Computed values

With AM05+U+SOC, we obtain for CoK5SeO2 [P4/mmm] a net magnetic moment μ of 0.22 μ_B/atom.

Calculations on V10SrO15 [Cmce] (+3% uniaxial strain along [010]) with PBEsol+SOC yield a net magnetic moment μ of 0.23 μ_B/atom.

With GGA-PBEsol, we obtain for CrTl2F6 [P-3m1] a net magnetic moment μ of 0.22 μ_B/atom.

Calculations on Cr3Ta4C7 [R3] (spins parallel) with DFT-LDA yield a net magnetic moment μ of 0.00 μ_B/atom.

Calculations on MoRb4S4 [P-43m] (+2.4% shear strain between [110] and [001]) with WC yield a net magnetic moment μ of 0.22 μ_B/atom.

With r2SCAN meta-GGA, we obtain for UCu2F6 [P321] a net magnetic moment μ of 0.22 μ_B/atom.

Calculations on Ga4Pt5Mn [P4/mmm] with HSE06 hybrid DFT yield a net magnetic moment μ of 0.46 μ_B/atom.

Calculations on Cu4Ti3 [I4/mmm] (-2.4% biaxial strain in the (001) plane) with r2SCAN meta-GGA yield a net magnetic moment μ of 0.07 μ_B/atom.

Calculations on NiFe5Co4 [P2/m] with GGA-PBEsol yield a net magnetic moment μ of 2.06 μ_B/atom. When NiFe5Co4 (alloy, Im-3m) is measured, the saturation moment per atom is 2.126 μB (300 K, VSM saturation at room temperature).

With r2SCAN+SOC, we obtain for Mn2Co4AlGe [P4/mmm] (+3% uniaxial strain along [001]) a net magnetic moment μ of 1.15 μ_B/atom.

Calculations on Sn2CoLi4S7 [C2] with PBEsol+SOC yield a net magnetic moment μ of 0.21 μ_B/atom.

Calculations on ZnIr3Mn2 [P4/mmm] with DFT-LDA (remark: not the ground state) yield a net magnetic moment μ of 0.10 μ_B/atom.

With r2SCAN meta-GGA, we obtain for NiPd4Co3 [Pmm2] (+0.5% uniaxial strain along [010]) a net magnetic moment μ of 1.03 μ_B/atom.

Calculations on Gd2O2Te [I4/mmm] with HISS yield a net magnetic moment μ of 2.80 μ_B/atom.

With rev-vdW-DF2, we obtain for SnVMo2Se8 [P3m1] a net magnetic moment μ of 0.08 μ_B/atom.

With GGA-PBEsol, we obtain for Fe3Pt4Co [I4/mmm] (remark: not the ground state; doubtful) a net magnetic moment μ of 1.47 μ_B/atom.

With PBEsol+SOC, we obtain for CaGdIrPt [Amm2] a net magnetic moment μ of 1.74 μ_B/atom.

Calculations on CrGe2F6 [P-1] with HSE06 hybrid DFT yield a net magnetic moment μ of 0.44 μ_B/atom.

With mTASK, we obtain for GaCoMnTi [F-43m] a net magnetic moment μ of 1.22 μ_B/atom.

Calculations on Fe2Pt3Pd7 [C2/m] (+3.6% shear strain between [010] and [100]) with DFT-LDA yield a net magnetic moment μ of 0.74 μ_B/atom.

Calculations on Pt4CoGe3 [I4/mmm] with BLYP yield a net magnetic moment μ of 0.00 μ_B/atom.

With GGA-PBEsol, we obtain for NiCo2Rh [Pmm2] a net magnetic moment μ of 1.19 μ_B/atom.

Calculations on In3MnSr [Pm-3m] with r2SCAN+rVV10 yield a net magnetic moment μ of 0.00 μ_B/atom.

Calculations on MnRh2TeO8 [P2/m] with r2SCAN meta-GGA yield a net magnetic moment μ of 0.26 μ_B/atom.